Computed values

According to GW (G₀W₀@PBE), InLiSe2 (space group No. 166) has a calculated band gap of 1.6 eV. Measurements on InLiSe2 (orthorhombic, Pna21) find a band gap of 2.86 eV (direct). At the PW91 level, fcc Ca (space group Fm-3m) (+1.5% shear strain between [001] and [110]) shows a density of states within about 0.2 eV of the Fermi level of 1.257 states/eV per atom, a Drude plasma energy (mean over directions) of 4.195 eV, a resistivity times mean free path, ρλ (mean over directions) of 11.79 10⁻¹⁶ Ω m², an energy relative to the unstrained cell of 0.403 meV/atom and a shear stress of 0.220 GPa. At the GLLB-SC level, Na2Te (space group Fm-3m) (-1.6% biaxial strain in the (001) plane) shows a calculated smallest direct gap of 4.563 eV. At the DFT-PBEsol level, tetragonal GeO2 shows a hole mass (harmonic mean over directions) of 1.270 m_e, a shear modulus (Hill average) of 131.0 GPa, a Young's modulus (Hill average) of 330.1 GPa, an elastic constant C11 of 289.3 GPa, an elastic constant C12 of 172.1 GPa and an elastic constant C13 of 167.4 GPa. As measured, it has a shear modulus of 150 GPa (tetragonal), a Young's modulus of 378 GPa (tetragonal, isotropic average), a C11 of 337.2 GPa (single crystal, ultrasonics), a C12 of 188.2 GPa (rutile structure, 298 K) and a C13 of 187.4 GPa (single crystal, ultrasonics). At the DFT-PBEsol level, hexagonal PdTe (under biaxial strain of -1.5% in the (0001) plane) shows a volume of 21 Å³ per atom. When unstrained PdTe (P63/mmc) is measured, the volume is 21.17 Å³/atom (diffraction). According to DFT (LDA), AlB2-type ScB2 (space group No. 191) (P = 5 GPa) has a volume of 9 Å³ per atom. As measured, ScB2 (P6/mmm) at ambient pressure has a volume of 10.08 Å³/atom (diffraction). At the DFT-PBEsol level, CsCl-type RuSi shows a longitudinal speed of sound in a polycrystal of 7.158 km/s, a transverse speed of sound in a polycrystal of 3.780 km/s and an elastic Debye temperature of 544.7 K. At the DFT-PBEsol level, Ca4SeO3 (space group No. 221) (remark: doubtful: the cell and its end members may not have kept one structure) shows an energy of mixing from CaO and CaSe in the Fm-3m structure of 382.9 meV/atom. According to CHGNet 0.3.0 (machine-learned potential), AlB2-type MgB2 (space group P6/mmm) (-1.6% uniaxial strain along [0001]) has a volume of 10 Å³ per atom. In experiments on unstrained MgB2 (P6/mmm), the volume is 9.68 Å³/atom (diffraction). At the DFT-PBEsol level, β-ZnPd (space group No. 123) shows a phonon-limited resistivity at 300 K of 4 μΩ cm. According to DFT-PBE, rock-salt TaC (space group No. 225) has a density of states within about 0.4 eV of the Fermi level of 0.320 states/eV per atom, a Drude plasma energy (mean over directions) of 8.156 eV and a resistivity times mean free path, ρλ (mean over directions) of 7.073 10⁻¹⁶ Ω m². In the lab, it shows a plasma energy of 7.9 eV (fit to optical phase data). According to PBE+D4, wurtzite AlN (space group P63mc) (+0.5% biaxial strain in the (0001) plane) has a volume of 10 Å³ per atom. When unstrained AlN (P63mc) is measured, the volume is 10.43 Å³/atom (diffraction). According to DFT-PBEsol, chalcopyrite SnZnAs2 has a volume of 25 Å³ per atom. Experimentally, it has a volume of 25.04 Å³/atom (diffraction). According to PET-OMAD-S (machine-learned potential), BaBi3 (space group Pm-3m) has a shear modulus (Hill average) of 20.48 GPa, a Young's modulus (Hill average) of 53.37 GPa, an elastic constant C11 of 63.60 GPa, an elastic constant C12 of 35.96 GPa, an elastic constant C44 of 26.66 GPa and a Poisson's ratio (Hill average) of 0.303. According to DFT-PBEsol, Mg2CaAs2 (space group No. 164) has a density of 3.452 g/cm³, a mean distance to the nearest neighbour of 2.722 Å, a lattice constant a of 4.338 Å, a lattice constant c of 7.041 Å and a mean distance from the Mg site to its 4 nearest neighbours of 2.663 Å. In experiments on it, the density is 3.4 g/cm³ (Al2CaSi2 type, X-ray density) and a = 4.34, c = 7.13 Å (CaAl2Si2 type, trigonal, literature diffraction). According to DFT (LDA), rock-salt ZrC has a density of states within about 0.2 eV of the Fermi level of 0.151 states/eV per atom and a mean Fermi velocity of 5.655 10⁵ m/s.